Computed values

TiVHfO6 in P3m1, under 10 GPa pressure | PBEsol+U | net magnetization: 0.1 μ_B/atom
TiHfN2 in Pmmn, biaxial ε∥ = -3%, (001) plane | GGA-PBE | volume per atom: 10 Å³/atom
NiCo2W3 in P-3m1 | GGA-PBE | volume per atom: 13 Å³/atom
V3MnLi2O8 in R3m, P = 2 GPa, initial space group R3m | GGA-PBE | highest spin moment of any atom: 3.620 Bohr magnetons
Zn4MgO8 in F-43m | MACE-MPA-0 (machine-learned potential) | compression modulus: 67 GPa
GeTiO4 in P63 | GGA-PBEsol (remark: doubtful) | unit-cell parameter a: 5.610 Å | mean distance to the closest neighbouring atom: 1.751 Å
ZrHfO4 in P-4m2 | GW (G₀W₀@PBE) | calculated smallest direct gap: 6.005 eV
AlAuTe2 in P3m1, biaxial ε∥ = -3.6%, (0001) plane | GGA-PBEsol | unit-cell parameter a: 4.268 Å | lattice parameter c: 7.348 Å | calculated density: 6.863 g/cc | mean distance to the closest neighbouring atom: 2.612 Å | smallest first-neighbour distance of aluminum: 2.555 Å | longest center-to-vertex distance in the Al coordination polyhedron: 2.716 Å
MoWSe4 in P-6m2 | GFN1-xTB (tight binding) (remark: doubtful: it relaxed to a cell whose proportions differ from the given one's by over 8%) | calculated smallest direct gap: 1.285 eV; vs observed: MoWSe4 (alloy, P63/mmc): smallest direct gap 1.6 eV (80 K, reflectance)
Li2SbNbO6 in R3 | GGA-PBE | calculated energy gap: 2.7 eV
Zr4S4Te3Se, nanosheet, constrained to the Sn4S4Te3Se lattice | GGA-PBEsol (remark: doubtful) | ionisation energy: 4.9 eV
PdCoGe2 in Pmn21, under uniaxial strain of +3% in the [100] direction, other dimensions fixed | PET-MAD-S 1.6 (machine-learned potential) | energy difference ΔE with respect to the unstrained lattice: 7.310 meV per atom | uniaxial stress σ (positive in tension): 5.069 GPa
AgSbF4 in Cmmm | PET-MAD-S 1.6 (machine-learned potential) | enthalpy of formation: -1.9 eV/atom
Cd3ZnO4 in P-43m, biaxial ε∥ = -1%, (111) plane | PET-OMat-S (machine-learned potential) | energy difference ΔE with respect to the unstrained lattice: 1.545 meV per atom | average of the two in-plane principal stresses (tension taken as positive): -1.551 GPa
ScCu2InO4 in C2/m | GGA-PBEsol | unit-cell parameter a: 11.56 Å | b: 3.253 Å | lattice parameter c: 5.665 Å | calculated density: 5.547 g/cc | mean distance to the closest neighbouring atom: 1.897 Å | β angle of the conventional unit cell: 99.58 deg
Fe3Mn3HfSiGe5 in P2, biaxial ε∥ = -0.8%, (100) plane | MACE-MPA-0 (machine-learned potential) | volume per atom: 14 Å³/atom